1. PdSe2 in Pbca, Ir substituting for Pd, 1 in 8: WC calculated HOMO-LUMO gap 0.000 eV
2. LaAlO₃ in Imma: HISS mean atomic volume 10.7 Å³ per atom; vs lab value: LaAlO3 (Pm-3m): volume = 11.11 Å³/atom (diffraction)